GGA-PBEsol gives indium oxide (In2O3) (R-3, rhombohedral) a V/N of 13 Å3/atom. Measurements on In2O3 (R-3c) find a volume of 12.61 Å³/atom (diffraction).
r2SCAN+D3(BJ) gives TiMo3S4Se2Te2 (Cm, monoclinic) (remark: doubtful: the cell and its end members may not have kept one structure) an E_mix (ref. Mo2S2SeTe and Ti2S2SeTe, both Pm) of 36.72 meV atom⁻¹.
HSE06 hybrid DFT gives Lu substituting for Sn in Cu2HgSnTe4 (I-42m) (1 in 4) a calculated max. energy gap near E_F of 0.491 eV and a calculated HOMO-LUMO gap of 0.000 eV.
HSE06 hybrid DFT predicts that the (101) facet of silver tetraiodomercurate (Ag2HgI4) (I-42m, tetragonal) (5.7-Å-thick slab) has a calculated band-gap energy of 3.0 eV. Experimentally, Ag2HgI4 (I-4) has a band gap of 2.45 eV (nanostructure, diffuse reflectance).
r2SCAN meta-GGA gives the (100) facet of dicalcium cuprate (Ca2CuO3) (Immm, orthorhombic) (9.7-Å-thick slab) an E_vac − E_F of 3.1 eV.
vdW-DF2 predicts that Mg2In9Ga (P4/mmm, tetragonal) (remark: doubtful: it includes the strain energy of another functional's geometry) has a formation energy per atom of 0.2 eV atom⁻¹.
SCAN gives ScInCr2O8 (P-3m1, trigonal) a calculated band-gap energy of 2.4 eV.
HSE06 hybrid DFT predicts that Bi on the W site in ZnWN2 (P63mc, hexagonal) (sublattice concentration 1/8) (remark: doubtful: it includes the strain energy of another functional's geometry) has a substitutional energy of 9.4 eV.
r2SCAN meta-GGA predicts that a neutral Mg-on-Bi antisite defect in Mg2Pd4AuBi (R-3m, rhombohedral) (32-atom simulation cell) has a mean radial displacement of the defect's first coordination shell (positive outward) of -0.110 Å and a maximum host-atom displacement Δr_max of 0.117 Å.
DFT-LDA gives Pb on the Ge site in D019 Fe3Ge (P63/mmc, hexagonal) (doped with 25% lead) a N(E) within ~0.4 eV of E_F of 0.763 states/eV per atom, a near-E_F spin polarization of -30.14 %, a total spin moment per cell of 26.4 μ_B and a maximum atom-resolved spin moment of 2.295 μ_B.
rMS-RPBEl gives Li on the Mo site in gamma-molybdenum monocarbide (P-6m2, hexagonal) (sublattice concentration 1/18) a N(E) within ~0.4 eV of E_F of 0.296 states/eV per atom.
WC predicts that Sc4AsP2S (Cmmm) has a N(E) within ~0.4 eV of E_F of 0.255 states/eV per atom.
HSE06 hybrid DFT gives N on the S site in Pt4SSe6Te (P1, triclinic) (sublattice concentration 1/4) (remark: doubtful: it includes the strain energy of another functional's geometry) a substitutional energy of 4.1 eV.
r2SCAN-L gives Ni substituting for Pd in La6Rh4Pd (I-42m) (1 in 4) (remark: doubtful: it includes the strain energy of another functional's geometry) a substitutional energy of 1.0 eV.
r2SCAN meta-GGA predicts that the (11-20) CaY3 surface (P-6m2, hexagonal) (5.4-Å-thick slab) has a calculated band-gap energy of 0.0 eV.
GGA-PBEsol predicts that P on the Se site (site 3 of 3) in Mg3Zn5S5Se3 (Pm, monoclinic) (sublattice concentration 1/6) (remark: doubtful: the moment doesn't fit the electron count, so bands are partly filled on this k-mesh) has a total spin moment per cell of 0.556 μ_B and a maximum atom-resolved spin moment of 0.149 μ_B.